First-principles data

According to rMS-RPBEl, CaCo3CuB [P6/mmm, No. 191] has a DOS near EF (about ±0.4 eV) of 0.725 states/eV per atom, a spin polarization near the Fermi level of -52.68 % and a maximum local spin moment of 1.008 Bohr magnetons.
At the PBEsol level, CrPt7 [I4/mmm, No. 139] (uniaxial strain ∥ [001]: -1.5%) shows a DOS near EF (about ±0.2 eV) of 1.313 states/eV per atom, a spin polarization near the Fermi level of 36.65 %, a maximum local spin moment of 2.394 Bohr magnetons and a uniaxial stress (+ tensile, − compressive) of -3.262 GPa.
According to MS2, HfSn2GeO8 [Cmmm] has a CBM effective mass of 0.27 m₀.
At the v2-sregTM level, ZrMoSe2Te2 [P2/m, No. 10] shows a DOS near EF (about ±0.2 eV) of 0.563 states/eV per atom, a spin polarization near the Fermi level of -0.52 % and a maximum local spin moment of 0.858 Bohr magnetons.
According to SCAN+rVV10, Cs3ReH6 [Fm-3m] has a mean atomic volume of 19 Å³ per atom.
At the MACE-MPA-0 (machine-learned potential) level, TlPdF3 [Pm-3m, No. 221] shows a speed of sound (longitudinal, polycrystalline) of 3.495 km/s, a transverse wave speed cT in a polycrystalline solid of 1.633 km/s and a θD from the mean sound velocity of 215.4 K.
At the r²SCAN+D3(BJ) level, HfSn4S4Se6 [P3m1, No. 156] (biaxially strained by +1% in the (0001) plane) shows a lattice strain perpendicular to the (0001) planes of -0.759 %.
According to PBEsol, Zr3N4 [R-3m] has a mean atomic volume of 12 Å³ per atom. As measured, Zr3N4 (I-43d) has a volume of 10.94 Å³/atom (diffraction).
At the PBEsol level, Sb2O3 [P63mc, No. 186] (P = 8 GPa) shows a hole conductivity effective mass (directional harmonic mean) of 0.732 m₀.
According to RPA@PBEsol, MoPtPdCu [F-43m] (remark: doubtful: it includes the strain energy of another functional's geometry) has a ΔHf of 0.0 eV atom⁻¹.
According to r2SCAN, W2MoSi2 [P4/mbm, No. 127] has a ΔHf of -0.1 eV atom⁻¹.
According to LDA, CuAu-ordered Ga2PAs [P-4m2, No. 115] (biaxially strained by -2% in the (001) plane) has a mean atomic volume of 21 Å³ per atom.
At the r²SCAN+rVV10 level, gray As (biaxially strained by +1.2% in the (0001) plane) shows a mean atomic volume of 22 Å³ per atom. Experiment gives unstrained As (R-3m) a volume of 21.30 Å³/atom (4 K, diffraction).
According to LDA, SrMoFeP2 [I-4m2, No. 119] (remark: doubtful: it relaxed to a cell whose proportions differ from the given one's by over 8%) has a ΔHf of -0.8 eV atom⁻¹.
At the rev-vdW-DF2 level, SnPt4Se10 [C2/m, No. 12] (P = 3 GPa) shows a DOS near EF (about ±0.4 eV) of 0.253 states/eV per atom.
According to r2SCAN, YSc4GaN6 [P3m1, No. 156] has a mean atomic volume of 12 Å³ per atom.
According to PBEsol+DMFT, Ti6In2O [P-3m1, No. 164] (P-3m1 before relaxation) has a theoretical band gap of 0.0 eV.
According to PET-MAD-S 1.6 (machine-learned potential), Ag2VPO6 [C2/m, No. 12] ((100) biaxial strain, ε∥ = +2%, ε⊥ = 0) has a ΔE vs. the undeformed cell of 6.503 meV/atom and an average in-plane normal stress (+ tensile, − compressive) of 4.102 GPa.
At the PBEsol level, NiAgIr3 [Cm, No. 8] shows a theoretical density of 17.80 g/cc, an average nearest-neighbor distance of 2.614 angstrom, a cell parameter a of 8.956 angstrom, a lattice parameter b of 2.713 angstrom, a cell parameter along the c axis of 6.610 angstrom and a conventional unit-cell parameter β of 120.3 degrees.
At the HSE06 level, InGeP [P63mc, No. 186] (keeping the NaGeP lattice) shows a theoretical band gap of 0.0 eV.
According to PBEsol+D3, Si2H2Cl4 [P21/c] (remark: doubtful) has a CBM effective mass of 1.30 m₀.
At the PET-OMat-S (machine-learned potential) level, NaYIn2I6 [R3] shows a C44 of 5.16 GPa, a Poisson's ratio from the Hill-averaged bulk and shear moduli of 0.328, a speed of sound (longitudinal, polycrystalline) of 2.048 km/s, a transverse wave speed cT in a polycrystalline solid of 1.035 km/s and a θD from the mean sound velocity of 97.38 K.
At the LAK level, Hf6PtAl2 [P-62m, No. 189] (remark: doubtful: it includes the strain energy of another functional's geometry) shows a ΔHf of -0.5 eV atom⁻¹.
According to rev-vdW-DF2, Mo2VReTe8 [Imm2, No. 44] (biaxially strained by -1% in the (010) plane) has a hole conductivity effective mass (directional harmonic mean) of 1.709 m₀, a ΔE vs. the undeformed cell of 2.411 meV/atom and an average in-plane normal stress (+ tensile, − compressive) of -1.536 GPa.
At the PBEsol level, CoCu [R-3m, No. 166] shows a theoretical density of 9.364 g/cc, an average nearest-neighbor distance of 2.458 angstrom, a cell parameter a of 2.458 angstrom, a cell parameter along the c axis of 12.46 angstrom and a minimum distance from Cu to any other atom of 2.458 angstrom.
According to PET-OMat-S (machine-learned potential), Cu2PbSe2Te [Imm2] (remark: without LO-TO splitting) has a highest phonon wavenumber at q = 0 (without LO–TO splitting) of 197 cm^-1.
According to rev-vdW-DF2, Sn3TiSSe7 [Cm, No. 8] has a ΔHf of -0.5 eV atom⁻¹.
According to LDA, HfTi3CrC5 [R3m, No. 160] (remark: doubtful: it includes the strain energy of another functional's geometry) has a ΔHf of -0.7 eV atom⁻¹.
At the HSE06 level, CaSnBi2O8 [Cmmm, No. 65] shows a theoretical band gap of 0.9 eV.
According to PBEsol, SrNiSb2O6 [R3, No. 146] (keeping the SrPdSb2O6 lattice) has a net spin moment of 0.2 μ_B/atom.
At the PBEsol level, PbCuPt2O6 [Cmmm] (on the lattice of PbPdPt2O6) (remark: doubtful: the average over energy may be far from the value at the Fermi level itself, and can even change the other way) shows a DOS near EF (about ±0.2 eV) of 0.520 states/eV per atom.
At the r²SCAN+rVV10 level, Ga3B4N4P3 [R3m] (at 4.5 GPa) shows a DOS near EF (about ±0.4 eV) of 0.092 states/eV per atom.